Computed values

rigid-ion Morse (force field) predicts that θ-Al2O3 [C2/m] (+2% biaxial strain in the (001) plane) has a volume per atom of 9 Å³ per atom. When unstrained Al2O3 (C2/m) is measured, the volume is 9.37 Å³/atom (diffraction).
GGA-PBE predicts that FeCoSi [P-3m1, #164] (+2.4% biaxial strain in the (0001) plane) has an out-of-plane strain ε⊥ for the (0001) orientation of -1.345 %.
GGA-PBEsol gives CsErSe4 [P4/nbm, #125] (-0.8% uniaxial strain along [001]) (remark: not the ground state) a net magnetization of 0.5 μB per atom.
GGA-PBEsol gives In6PAs5 [P3m1] a heat of formation of -0.2 eV atom⁻¹.